* YScAl$_2$O$_6$ in #164: DFT-HSE06 calculated E$_g$ 5.48 eV
* wurtzite CdS in P63mc: PBE0@PBE calculated E$_g$ 2.68 eV; vs lab value: band gap = 2.42 eV
* GeSiO$_4$ in #20, +1.2% shear strain between [010] and [100]: HSE06@PBE calculated E$_g$ 5.94 eV
* TaW$_2$MoS$_8$ in #156, -1.5% uniaxial strain along [1-100]: PBE+D3(BJ) calculated E$_g$ 0.00 eV
* Sc4InN5 in R-3m, -0.8% biaxial strain in the (0001) plane: DFT-PBEsol calculated E$_g$ 0.35 eV
* Sc3Al2N5 in C2/m, +1.5% biaxial strain in the (100) plane: DFT-PBEsol calculated E$_g$ 0.41 eV
* Ge$_2$Sc$_2$Te$_5$ in #164, +1% biaxial strain in the (0001) plane: DFT-HSE06 calculated E$_g$ 1.06 eV
* In$_2$GaAlAs$_4$ in #25, on the lattice of In2GaAlSb4: r²SCAN0 calculated E$_g$ 0.72 eV
* CuAlSiSe$_4$ in #39: DFT-PBE calculated E$_g$ 0.00 eV
* Te$_{11}$Se in #5: SCAN calculated E$_g$ 0.00 eV
* KNaH$_4$N$_2$ in #6, at 1.5 GPa: PW91 calculated E$_g$ 2.02 eV
* Pb$_2$SSe in #123: DFT-r2SCAN calculated E$_g$ 0.62 eV; vs lab value: PbS0.5Se0.5 (alloy, Fm-3m): band gap = 0.33 eV (300 K)